At the r2SCAN level, Ca3PdGa3Ge2 (P-62m) shows a volume of 20.3 Å³ per atom. According to PBEsol, a slab cut parallel to the (010) plane of MgCdHgS3 (approximately 8 Å in thickness, {100}-oriented in the parent tetragonal frame, tellurium in place of the outermost sulfur) has an electron affinity of 4.02 eV. At the HSEsol level, the (100) face of Au2InSn (Pmmn) (t_film = 6.4 Å) (remark: doubtful) shows a density of states within about 0.2 eV of the Fermi level of 0.398 states/eV per atom. At the HSE06 level, a neutral Se vacancy (site 1 of 2) in Zn8S4Se3Te (Pmm2) (32-atom cell) shows a calculated widest gap near the Fermi level of 1.970 eV and a calculated gap between filled and empty levels of 1.970 eV. At the PBEsol level, Ca2NH (R-3m) shows a formation energy of -0.88 eV per atom. At the r2SCAN+rVV10 level, a neutral vacancy on the Cs sublattice in CsK3Au2Sb2 (Pm) (32-site supercell, all Δμ = 0 relative to the elemental phases) shows a formation energy of 1.79 eV. According to r2SCAN+D3(BJ)-ATM, a neutral C interstitial in In9Sn2Bi (P4/mmm) (24-atom cell) (remark: doubtful: the cells may differ in a second way, such as a distortion that only some of them made, so their differences needn't come from the stated change) has a density of states within about 0.4 eV of the Fermi level of 0.448 states/eV per atom. According to BEEF-vdW, a neutral vacancy on the Sn sublattice in Pd5SnGe (P4/mmm) (28-site supercell, all Δμ = 0 relative to the elemental phases) (remark: doubtful: it includes the strain energy of another functional's geometry) has a formation energy of 2.77 eV. According to SevenNet-0 (machine-learned potential), the (11-20) face of NiAs-type TiSe (t_film = 10.1 Å) has a surface energy of 0.63 J/m². According to PET-OMAD-S (machine-learned potential), In3Zn2Ga10P15 (P1) (far pair) has an interaction energy of the pair (negative for attraction) of 0.415 eV. At the r2SCAN level, neutral F in an interstitial position in RbPb2Br5 (I4/mcm) (periodic cell with 32 atoms) shows a calculated widest gap near the Fermi level of 3.256 eV and a calculated gap between filled and empty levels of 0.000 eV. When undoped RbPb2Br5 (tetragonal layered, I4/mcm) is measured, the optical gap is 3.51 eV (powder, optical absorption spectroscopy). According to MACE-MPA-0 (machine-learned potential), RuCo4Ni (Amm2) has a shear modulus (Hill average) of 102.3 GPa, a Young's modulus (Hill average) of 264.9 GPa, a Poisson's ratio (Hill average) of 0.294, a longitudinal speed of sound in a polycrystal of 6.073 km/s, a transverse speed of sound in a polycrystal of 3.278 km/s and an elastic Debye temperature of 482.7 K. According to r2SCAN, the (101) surface of PdSe (P42/mmc) (9.5 Å film) has an ionization potential of 5.35 eV. According to PBEsol, the (100) face of CaPdBi (Pnma) (t_film = 11.1 Å) (remark: doubtful: the cells may differ in a second way, such as a distortion that only some of them made, so their differences needn't come from the stated change) has a density of states within about 0.2 eV of the Fermi level of 0.489 states/eV per atom. According to PBEsol, YHf2Rh3 (P4/mmm) has a volume of 17.9 Å³ per atom. According to r2SCAN, Se on the Sn site in rock-salt SnTe (Fm-3m) (1 in every 16 substituted) has a lattice constant a of 6.345 Å, a mean distance from the doped site to its 6 nearest neighbours of 3.202 Å and a change in volume per atom of -1.179 %.